Computed values

Compound	Space group	System	lab value	Method	Remark	Result
PdSrO₂	P4/mmm	(100)-plane biaxial strain: +2%	-	DFT-PBEsol	-	theoretical band gap 0.0 eV
lanthanum oxide chloride	P4/nmm	lattice fixed to that of YOCl	-	PET-OMat-S+D3(BJ) (machine-learned potential)	-	lowest optical phonon at the zone centre (negative if imaginary) 130.7 cm⁻¹
Ni₂FeMn	C2/m	+2% uniaxial deformation along [100], cell otherwise fixed	-	MACE-MPA-0 (machine-learned potential)	not the ground state	energy relative to the unstrained cell 4.815 meV/atom; uniaxial stress, positive in tension 6.556 GPa
V₃In₃N₈	P-6	-	-	DFT (r2SCAN)	-	hole mass (harmonic mean over directions) 0.959 m_e
Nb₈CN₇	C2/m	+0.5% axial strain in the [100] direction	-	DFT (r2SCAN)	-	longest distance from Nb to its first shell of neighbours 2.226 Å; mean transverse strain -0.126 %
NbCoLiO₄	P4₃22	-	-	PBE+U	-	formation energy -2.5 eV/atom
1T-tin(IV) selenide	P-3m1	-2.25% axial strain in the [0001] direction	-	r²SCAN+rVV10	-	energy relative to the unstrained cell 1.235 meV/atom; uniaxial stress, positive in tension -0.645 GPa
Mo₂NbTaP₄	Imm2	(100)-plane biaxial strain: -1.6%	-	DFT-PBE	-	volume 15 Å³/atom
Nd2O2Se	P-3m1	+2% biaxial strain in the (0001) plane, other dimensions held	-	DFT (r2SCAN)	-	largest spin moment on one atom 2.681 μB
HgCd₂MgS₄	P1	ordering with P1 symmetry, 56% of pairs unlike	-	DFT-PBEsol	-	volume 24 Å³/atom
Co3Ag3Sn2	Pmm2	-	-	SCAN	-	net magnetic moment 0.7 μB/atom
ordered AlSe₀.₅S₀.₅	P-6m2	-	-	PBE+D3(BJ)	-	density 2.977 g/cm³; mean distance to the nearest neighbour 2.385 Å; lattice constant a 3.640 Å; mean distance from the Al site to its 4 nearest neighbours 2.430 Å
BiMn₂CuTe₄	Cm	(010)-plane biaxial strain: +4.5%	-	DFT-PBE	-	lattice constant a 15.78 Å; lattice constant b 4.291 Å; lattice constant c 8.168 Å; density 5.429 g/cm³; mean distance to the nearest neighbour 2.747 Å; shortest distance from Bi to its first shell of neighbours 3.049 Å
Al₂LuLaO₆	I-42m	-	-	DFT (r2SCAN)	-	volume 10 Å³/atom
ZrTi3Si3Ge	Pm	+0.8% biaxial strain in the (001) plane	-	DFT-PBEsol	-	lattice constant a 5.122 Å; lattice constant b 3.715 Å; lattice constant c 6.590 Å; density 5.187 g/cm³; mean distance to the nearest neighbour 2.532 Å; shortest distance from Zr to its first shell of neighbours 2.632 Å
groutite (HMnO₂)	-	input space group Pnma, No. 62	-	DFT-PBEsol	not the ground state	largest spin moment on one atom 3.675 μB; energy relative to the P21/c structure 2.43 meV/atom
MgSiAs2	R-3m	-	-	DFT-PBEsol	-	lowest optical phonon at the zone centre (negative if imaginary) 116.3 cm⁻¹
Ca2SeSO6	Pmn21	+1.2% biaxial strain in the (001) plane	-	DFT-PBE	-	energy relative to the unstrained cell 0.687 meV/atom; mean in-plane stress, positive in tension 0.716 GPa
B7N6P	I-4m2	+2.25% biaxial strain in the (001) plane	-	revPBE+D3(BJ)	-	theoretical band gap 0.6 eV
aluminium oxide	R-3	(0001)-plane biaxial strain: -3%	unstrained Al2O3 (R-3c): volume = 8.50 Å³/atom (diffraction)	DFT-PBEsol	-	volume 9 Å³/atom
B2 MgAu	Pm-3m	-	volume = 17.48 Å³/atom (diffraction)	DFT-PBEsol	-	volume 17 Å³/atom
WTiYbO₆	P4mm	-	-	WC	doubtful	density of states within about 0.2 eV of the Fermi level 0.593 states/eV per atom
SnZnMnO₄	Pnma	-	-	PBE+U	-	formation energy -1.8 eV/atom
Ti4VC5	R-3m	-	-	optB88-vdW	doubtful: it includes the strain energy of another functional's geometry	formation energy -0.9 eV/atom
germanium-IV	-	external pressure of 3 GPa	Ge (Fd-3m) at ambient pressure: volume = 22.64 Å³/atom (298 K, diffraction)	Tersoff (force field)	-	volume 20 Å³/atom
ordered In₀.₅Al₁.₅O₃	Pm	-	-	DFT (LDA)	-	theoretical smallest direct gap 1.926 eV
B2 nickel titanium	Pm-3m	external pressure of 9 GPa	TiNi (P21/m) at ambient pressure: volume = 13.68 Å³/atom (diffraction)	DFT-PBEsol	-	volume 13 Å³/atom
ZnHgBa₂O₄	P4/mmm	(001)-plane biaxial strain: +1%	-	DFT-PBE	-	volume 20 Å³/atom
cobalt sulphate	Cmcm	-	-	DFT-PBE	without LO-TO splitting	highest zone-center phonon frequency 1135 cm-1
Hf₂ZnMgO₆	R3	(0001) biaxial strain, ε∥ = -2.4%, ε⊥ = 0	-	HSE06@PBE	-	theoretical smallest direct gap 6.741 eV
MoV₂TaCN₃	P3m1	(0001)-plane biaxial strain: -2.4%	-	DFT-PBEsol	doubtful: it includes the strain energy of another functional's geometry	energy relative to the unstrained cell 8.174 meV/atom
gold	-	-	shear modulus = 28 GPa (fcc, 293 K), Young's modulus = 78.5 GPa (300 K), C11 = 187 GPa (fcc, single crystal), C12 = 166 GPa (single crystal)	DFT (LDA)	-	density of states within about 0.2 eV of the Fermi level 0.279 states/eV per atom; mean Fermi velocity 13.46 10⁵ m/s; shear modulus (Hill average) 25.44 GPa; Young's modulus (Hill average) 73.18 GPa; elastic constant C11 216.3 GPa; elastic constant C12 188.8 GPa